With evGW0@PBEsol, we obtain for CaTl2I4 in C2/m, #12 (-2.4% uniaxial strain parallel to [010]) a calculated lowest direct bandgap of 4.090 eV.
With DD-r²SCANH, we obtain for BaCaS2 in R-3m, #166 a calculated lowest direct bandgap of 4.288 eV.
Calculations on AgTlGeF6 in P312 (-4.5% biaxial strain in the (0001) plane, other dimensions held) with mBJ yield a calculated lowest direct bandgap of 4.816 eV.
Calculations on CsCaAs in P4/nmm, #129 with GW (G0W0 from PBEsol) yield a calculated lowest direct bandgap of 2.469 eV.
With HSEsol+SOC, we obtain for Lu3GaInN5 in Imm2, #44 a calculated lowest direct bandgap of 1.669 eV.
Calculations on Cs2SeN2 in R-3m, #166 with MS-PBEl yield a calculated lowest direct bandgap of 1.455 eV.
With M11, we obtain for CsRbLi2BrCl3 in Cm a calculated lowest direct bandgap of 10.25 eV.
Calculations on VF5 in P4/n with evGW@r²SCAN yield a calculated lowest direct bandgap of 9.827 eV.
With HISS, we obtain for Zn2Hg2SeTe3 in P3m1, #156 ((10-10) in-plane biaxial strain of -2.4%) a calculated lowest direct bandgap of 0.641 eV, an E_strain of 10.16 meV atom⁻¹ and an average in-plane stress (tensile positive) of -2.248 GPa.
In experiments on unstrained WO3 (P21/c), the smallest direct gap is 3.5 eV (direct optical gap, photoelectrochemical). Calculations on WO3 in P-421m (-0.75% biaxial strain in the (100) plane) with r²SCAN (remark: doubtful: the cells may differ in a second way, such as a distortion that only some of them made, so their differences needn't come from the stated change) yield a calculated lowest direct bandgap of 1.942 eV.
Calculations on Na2LiRhH6 in P-3m1, #164 with AM05 yield a calculated lowest direct bandgap of 3.097 eV.
Calculations on Ba3Bi2O5Se in P4/mmm (on the lattice of Ba3In2O5Se) with evGW@r²SCAN yield a calculated lowest direct bandgap of 2.221 eV.
Calculations on Ba2InO3F in P4/nmm, #129 ((001) in-plane biaxial strain of +1%) with v2-sregTM yield a calculated lowest direct bandgap of 2.996 eV.
With SCAN+rVV10, we obtain for SiSSe in Ima2, #46 ((010) in-plane biaxial strain of +2%, no out-of-plane cell relaxation) (remark: doubtful: it relaxed to a cell whose proportions differ from the given one's by over 8%) a calculated lowest direct bandgap of 2.857 eV.
With HSE, we obtain for InAlSb2 in R3m, #160 ((0001) in-plane biaxial strain of +1.5%, no out-of-plane cell relaxation) a calculated lowest direct bandgap of 0.894 eV.
In the lab, unstrained CdSe (P63mc) shows a band gap of 1.75 eV (298 K). With M05-2X, we obtain for wurtzite CdSe in P63mc (-1% uniaxial strain along [1-100]) a calculated lowest direct bandgap of 3.812 eV.
In the lab, MgGeN2 (Pna21) shows a band gap of 4.28 eV (film, optical transmittance). With AM05, we obtain for MgGeN2 in P3m1, #156 (-2% uniaxial strain parallel to [0001]) a calculated lowest direct bandgap of 0.278 eV.
With r²SCAN0, we obtain for SiGeO4 in Cc, #9 ((001) in-plane biaxial strain of +1.6%, no out-of-plane cell relaxation) a calculated lowest direct bandgap of 7.783 eV.
With B1WC, we obtain for Sr2AgP in R-3m, #166 a calculated lowest direct bandgap of 1.307 eV.
With mTASK, we obtain for Mg3STe2 in P-3m1 (+1% biaxial strain in the (10-10) plane) a calculated lowest direct bandgap of 3.348 eV.
Calculations on SiSn in P-6m2, #187 with HSE yield a calculated lowest direct bandgap of 0.697 eV.
Calculations on Sr3Sn2O7 in Cmmm, #65 (with the lattice vectors of Ba3Sn2O7) with HSE yield a calculated lowest direct bandgap of 3.506 eV.
Calculations on Na2SnZrS4 in P2/m, #10 with r²SCAN0 yield a calculated lowest direct bandgap of 1.209 eV.
Calculations on Cr2S3Se in P3m1, #156 (P = 4 GPa) with r²SCANh yield a calculated lowest direct bandgap of 1.063 eV.
Calculations on Na2HgSe2 in I4/mmm, #139 with HSE yield a calculated lowest direct bandgap of 2.341 eV.
Calculations on Mg2Cd2Se2TeS in P1, #1 with HISS yield a calculated lowest direct bandgap of 2.834 eV.
With HSE, we obtain for Mg2Cd2ZnS5 in I-4m2 a calculated lowest direct bandgap of 3.023 eV.
Calculations on CuCdInS3 in Cm, #8 with HISS yield a calculated lowest direct bandgap of 1.726 eV.
As measured, Si (Fd-3m) has a smallest direct gap of 3.34 eV (at zone centre). Calculations on hexagonal diamond Si in P6_3/mmc, #194 with B3LYP yield a calculated lowest direct bandgap of 2.322 eV.
Calculations on InAl2P2N in P3m1 with r²SCAN yield a calculated lowest direct bandgap of 0.357 eV.
Calculations on SO2 in Aea2, #41 with HSE06+D3(BJ) yield a calculated lowest direct bandgap of 5.035 eV.
With GW (G0W0 from PBEsol), we obtain for In2GaAl3Sb6 in P31m, #157 a calculated lowest direct bandgap of 0.896 eV.